First-principles data

1. Ga₄Al₂As₃Sb₃ [P3m1, #156]: DFT-r2SCAN elastic constant C44 33.82 GPa, Poisson's ratio from the Hill-averaged bulk and shear moduli 0.247, H_V (empirical estimate) 5.663 GPa, speed of sound (longitudinal, polycrystalline) 4.759 km s⁻¹, transverse wave speed c_T in a polycrystalline solid 2.760 km s⁻¹, Debye temperature derived from elastic moduli 308.1 K
2. TiCo₆Ge₅ [Cmmm, #65]: DFT-PBEsol (remark: without LO-TO splitting) highest Γ-point phonon frequency 274 1/cm
3. LuF3 [P63/mmc]: DFT-HSE06 effective mass of electrons 0.45 m0
4. CdI2-type hafnium diselenide: r²SCAN+D3(BJ) computed minimum direct band gap 1.789 eV; vs lab value: smallest direct gap = 2.02 eV (1T, reflectivity)
5. ZrFePd₂ [I4/mmm, #139]: EAM (force field) compression modulus 181 GPa
6. In2S2Te [R3m], -2.25% uniaxial strain along [0001]: HSE06+D3(BJ) computed band gap E_g 0.00 eV
7. MgWS₄ [P2/c, #13]: CAM-B3LYP (remark: doubtful) computed band gap E_g 2.75 eV
8. MgBeSi₂As₄ [I4̄, #82], (001) plane strained biaxially by -2%: LAK hole eff. mass (directional harmonic avg.) 0.294 m0, E_strained − E_unstrained 6.866 meV/atom, mean biaxial stress (tension positive) -2.578 GPa